crystal  space group  case  method  remark  work function Φ [eV]  experiment
nickel silicide NiSi2  Fm-3m  (1 1 1)-oriented surface, 12.6 Å slab  GGA-PBE  -  4.58  NiSi2 (Fm-3m): work function = 5.03 eV
ScCu2N2Cl(11-20)  P-6m2  9.5 Å slab  r²SCAN  -  4.77  -
trigonal PtBi2(10-10)  P31m  17.3 Å slab  GGA-PBE  -  4.14  -
palladium silicide PdSi  P213  (0 0 1)-oriented surface, 4.9 Å slab  GGA-PBE  -  4.65  -
Hf2Te3S3  -  two-dimensional structure  r²SCAN  doubtful  4.86  -
zirconium tin telluride ZrSnTe4  P2/m  two-dimensional structure, 2 ML  r2SCAN+rVV10  -  5.39  -
nickel molybdenum silicide Ni6MoSi6  P6/mmm  (10-11)-oriented surface, 3.7 Å slab  GGA-PBE  -  4.71  -
MoIr intermetallic  R-3m  (10-10)-oriented surface, 5.5 Å slab  r2SCAN+rVV10  -  4.68  -
Co4SiGe  P21/m  (010) surface, 7.4 Å film  GGA-PBEsol  -  4.90  -
C  R-3m  two-dimensional structure, number of layers: 1  LDA  -  4.65  C (graphene, P63/mmc): work function = 4.6 eV (monolayer)
NbSiAs(1 0 0)  P4/nmm  6.9 Å slab  GGA-PBEsol  -  4.53  -
MoOS  P4/nmm  two-dimensional structure, number of layers: 1  PBE+D3(BJ)  -  5.14  -
Ag2Ti2SiGe  Pmn21  (100) surface, 3.8 Å film  GGA-PBEsol  -  4.19  -
B4N3P(0 1 0)  Cm  4.1 Å slab  GGA-PBEsol  doubtful  5.71  -
GeSi2C2Sn  Imm2  (100) surface, 4.7 Å film  GGA-PBEsol  -  4.67  -
NiCu2  -  (111) film, about 13 Å thick  GGA-PBE  -  5.00  -
CoNiGeSi(0 0 1)  P21/m  11.7 Å slab  GGA-PBEsol  -  4.55  -
Th2SiGe(0 1 0)  Pmc21  17.6 Å slab  GGA-PBEsol  -  3.47  -
zirconium nickel silicide ZrNiSi2  Pmn21  (0 1 0)-oriented surface, 17.2 Å slab  GGA-PBE  -  3.30  -
palladium nickel germanide PdNiGe2  Pmc21  (0 1 0)-oriented surface, 6.0 Å slab  GGA-PBEsol  -  4.29  -
CuAs2  Pnnm  (100) surface, 4.7 Å film  GGA-PBE  -  4.89  -
scandium tantalum niobium nitride Sc2TaNbN4  P-6m2  (11-20)-oriented surface, 7.7 Å slab  GGA-PBE  -  3.42  -
titanium chromium telluride TiCrTe4  C2/m  two-dimensional structure, number of layers: 1  rev-vdW-DF2  -  5.09  -
NbW  Cmmm  (100) surface, 9.6 Å film  GGA-PBEsol  -  3.97  -
MoPI  P63mc  two-dimensional structure, number of layers: 1  LDA  doubtful  3.57  -
titanium sulfide TiS2  P-3m1  two-dimensional structure, number of layers: 1  PBE+D3(BJ)  -  5.71  -
ReFe3  P63/mmc  (0001) surface, 8.0 Å film  GGA-PBEsol  doubtful  5.27  -
tantalum niobium tungsten carbide TaNbWC3  I4mm  (1 1 0)-oriented surface, 6.6 Å slab  LDA  -  4.13  -
Te(0001)  P3121  8.0 Å slab  r²SCAN  -  4.68  Te (P3121): work function = 4.7 eV (contact potential)
Ga2Se2Te  R-3m  sheet, 2 layers  optB88-vdW  -  5.51  -
chromium silicide Cr3Si  Fm-3m  (1 1 0)-oriented surface, 4.0 Å slab  GGA-PBEsol  doubtful  4.80  Cr3Si (phase not stated): work function = 3.23 eV (1400 K, thermionic emission)
fluorite-type CoSi2  Fm-3m  (111) surface, 9.2 Å film  GGA-PBEsol  -  5.25  CoSi2 (Fm-3m): work function = 4.4 eV (approximate mid-value of reported values)